orthorhombic TiVO$_4$(110) slab in C222$_1$, film thickness 9.2 Å / r2SCAN+D3(BJ) (remark: doubtful: the cells may differ in a second way, such as a distortion that only some of them made, so their differences needn't come from the stated change) / EA 4.88 eV
TaVMo, film, in (100) orientation,, roughly 8 angstroms thick, using the ordered phase's crystallographic axes, outermost vanadium atoms replaced by titanium / DFT (PBEsol) / mean nearest-neighbour distance 2.595 angstrom / separation of the outermost nuclei along the surface normal 6.179 angstrom / minimum distance d$_{min}$ from a substitution site to any atom in the rest of the slab 2.639 angstrom
NdTlS2 in R-3m / DFT (PBEsol) (remark: doubtful: the cells may be in different spin or electronic states, so their differences needn't come from the stated change) / lattice constant a 4.093 angstrom / cell parameter along the c axis 21.78 angstrom; vs observed: a = 4.129, c = 22.22 Å (diffraction)
orthorhombic HfNiGe$_2$(100) slab in Pmn2$_1$, film thickness 5.8 Å / DFT (r2SCAN) / work function Φ 4.24 eV
rhombohedral Zr$_2$Ni$_3$Sn$_2$(11$\bar{2}$0) slab in R3m, film thickness 6.5 Å / hybrid DFT (HSE06) / density of states N(E) averaged over approximately E$_F$ ± 0.2 eV 0.559 states/eV per atom
orthorhombic La$_2$ScPd$_4$Sb$_3$ in C222, substitutional Y impurity at the La site (YLa), 1 of 6 replaced / DFT (r2SCAN) / density of states N(E) averaged over approximately E$_F$ ± 0.4 eV 0.473 states/eV per atom
hexagonal TiCoSi in P$\bar{6}$2m, substitutional Bi impurity at the Co site (BiCo), 1 of 9 replaced / DFT (r2SCAN) / lattice constant a 6.032 angstrom / cell parameter along the c axis 3.752 angstrom / ⟨d⟩ from the doped site to its 12 NNs 2.790 angstrom / per-atom volume change ΔV/V$_0$ 5.015 %
tetragonal CoPt$_2$(001) slab in I4$_1$/amd, film thickness 11.4 Å / hybrid DFT (HSE06) / density of states N(E) averaged over approximately E$_F$ ± 0.2 eV 0.427 states/eV per atom / near-E$_F$ spin polarization -1.59 % / largest atomic spin magnetic moment 2.678 Bohr magnetons
rhombohedral Cu$_2$IrBr$_6$ in R$\bar{3}$ / r2SCAN+D3(BJ)-ATM (remark: doubtful: it includes the strain energy of another functional's geometry) / E$_{form}$ -0.56 eV atom⁻¹
W3MoGe4Si4 in P4mm, neutral Ge vacancy (next to 1 Mo, 5 Si and 4 W), 48-atom cell, from the pure elements / PET-OMat-S (machine-learned potential) / E$_{form}$ 1.47 eV
tetragonal LaAu$_3$In$_4$ in P4/mmm, substitutional Cd impurity at the Au site (CdAu) (5-fold site), 1 of 12 replaced / DFT (r2SCAN) / density of states N(E) averaged over approximately E$_F$ ± 0.4 eV 0.405 states/eV per atom
orthorhombic lutetium sesquitelluride(001) slab in Fddd, film thickness 18.9 Å / DFT (PBEsol) / surface energy γ 0.43 J m-2
cubic ScRh$_3$ in Pm$\bar{3}$m / OFR2 / density of states N(E) averaged over approximately E$_F$ ± 0.2 eV 0.894 states/eV per atom / average electron speed at the Fermi level 4.042 10⁵ m/s
monoclinic BiSb$_3$Se$_4$Te$_2$ in Cm, substitutional S impurity at the Se site (SSe) (site 2 of 4), 1 of 12 replaced / rVV10 / substitutional energy -0.07 eV
trigonal SnPt$_3$S$_4$Se$_4$ in P$\bar{3}$m1, substitutional Te impurity at the S site (TeS) (site 1 of 2), 1 of 16 replaced / rVV10 / substitutional energy 0.30 eV
orthorhombic InGa$_7$Sb$_8$ in Fmm2, substitutional Al impurity at the Ga site (AlGa) (site 3 of 3), doped with 7.14% aluminum / DFT (PBEsol) / calculated energy gap between occupied and unoccupied states 0.021 eV
KLi2AsBr6 in R-3, #148 / DFT (PBEsol) / harmonic mean of the directional hole effective masses 2.225 m₀ / G$_{VRH}$ 7.61 GPa / Young's modulus (Voigt–Reuss–Hill average) 19.24 GPa / C$_{11}$ 33.61 GPa / C$_{12}$ 10.04 GPa
tetragonal CsTl$_2$NbSe$_4$ in I$\bar{4}$2m / DFT (r2SCAN) / E$_{form}$ -0.94 eV atom⁻¹
monoclinic Sc$_4$S$_5$Se in C2/m / SevenNet-0 (machine-learned potential) / E$_{form}$ -1.83 eV atom⁻¹
rhombohedral GeBi$_2$Te$_4$ in R$\bar{3}$m, substitutional Au impurity at the Ge site (AuGe), 1 of 4 replaced / BEEF-vdW (remark: doubtful: it includes the strain energy of another functional's geometry) / substitutional energy 0.79 eV
TlCl in Fm-3m, (001) surface, 12.7 Å film / hybrid DFT (HSE06) / surface energy γ 0.05 J m-2
nickel(II) orthosilicate spinel / WC / largest atomic spin magnetic moment 1.591 Bohr magnetons; vs observed: Ni2SiO4 (Pnma): ordered moment = 2.03 μB (for Ni, 2 K, neutron powder diffraction)
tetragonal ZrNiGe$_2$ in P4/nmm, neutral Zr on the Ni site (ZrNi), 32 atoms/cell / DFT (r2SCAN) / density of states N(E) averaged over approximately E$_F$ ± 0.4 eV 0.511 states/eV per atom
half-Heusler TiIrAs in F$\bar{4}$3m / hybrid DFT (HSE06) / calculated maximum gap around the Fermi energy 1.548 eV / calculated energy gap between occupied and unoccupied states 1.548 eV